First-principles data

## CaPdAuGa2 [I-4m2], at 2.5 GPa
MACE-MPA-0 (machine-learned potential) results
average volume per atom: 19.7 Å^3/atom

## Sn3CGe2 [P-4m2], uniaxial [001] strain of +0.75%
DFT-PBEsol results
average volume per atom: 23.8 Å^3/atom

## La2Cu2AlInGa4 [Pmm2], (100) in-plane biaxial strain of -1.5%
DFT-HSE06 results
average volume per atom: 19.7 Å^3/atom

## CdSrSc4O8 [P-31m]
MACE-MPA-0 (machine-learned potential) results
average volume per atom: 17.3 Å^3/atom

## TiPdGe [P-62m], uniaxial [0001] strain of +2.4%
DFT-PBEsol results
average volume per atom: 15.3 Å^3/atom
experimental value: unstrained TiPdGe (P-62m): volume 15.52 Å³/atom (293 K, diffraction)

## CaY3Zn8 [R3m]
PET-OMAD-S (machine-learned potential) results
average volume per atom: 18.4 Å^3/atom

## AuPd3 [Cmmm], at 6 GPa
DFT-PBEsol results
average volume per atom: 14.7 Å^3/atom

## B20 CrGe [P213], -3% biaxial strain in the (001) plane
rSCAN results
remark: doubtful
average volume per atom: 13.3 Å^3/atom

## In4AlN3As2 [Cm], uniaxial [010] strain of -2%
DFT-r2SCAN results
average volume per atom: 18.4 Å^3/atom

## Zn3In3Si2TaO14 [P321]
DFT-HSE06 results
average volume per atom: 12.3 Å^3/atom

## C6H16B2Cl4N2 [P-1]
r²SCAN+D3(BJ) results
average volume per atom: 9.8 Å^3/atom

## Ti8C2N3 [C2/m], (001) in-plane biaxial strain of +0.75%
GFN1-xTB (tight binding) results
average volume per atom: 11.6 Å^3/atom

## MnP-type zirconium monotelluride
MACE-MPA-0 (machine-learned potential) results
average volume per atom: 24.5 Å^3/atom
experimental value: volume 24.20 Å³/atom (293 K, diffraction)

## YPdAl5 [P4/mmm]
DFT-PBEsol results
average volume per atom: 18.0 Å^3/atom

## CdSn4Se5 [I4/m], (001) in-plane biaxial strain of +1.5%
DFT-PBEsol results
average volume per atom: 26.2 Å^3/atom

## Hg5Se3Te2 [Imm2], at 1 GPa
DFT-r2SCAN results
average volume per atom: 31.3 Å^3/atom

## LaCoGe [P4/nmm], (001) in-plane biaxial strain of -2.25%
SevenNet-l3i5 (machine-learned potential) results
average volume per atom: 20.6 Å^3/atom
experimental value: unstrained LaCoGe (P4/nmm): volume 20.60 Å³/atom (diffraction)

## SrCo2GeP [Fmm2], ordered variant in Fmm2
DFT-PBEsol results
average volume per atom: 16.2 Å^3/atom

## CeNi [Cmcm], uniaxial [010] strain of -0.5%
DFT-r2SCAN results
average volume per atom: 20.0 Å^3/atom

## Sb4SiSe8 [F-43m]
DFT-r2SCAN results
average volume per atom: 29.4 Å^3/atom

## B2 LuZn
DFT-r2SCAN results
average volume per atom: 20.9 Å^3/atom
experimental value: volume 21.27 Å³/atom (diffraction)

## AuCoO2 [R-3m]
DFT-PBEsol results
average volume per atom: 10.8 Å^3/atom

## Ba7Sb3N2 [I4/mmm], at 4.5 GPa
DFT-PBEsol results
average volume per atom: 30.8 Å^3/atom

## CoPtCuAl3 [Cmmm]
DFT-r2SCAN results
average volume per atom: 12.9 Å^3/atom